At the r2SCANh level, La₂MoO₆ (space group #142) shows a volume of 15 Å^3/atom. When La2MoO6 (I-42m) is measured, the volume is 14.85 Å³/atom (diffraction).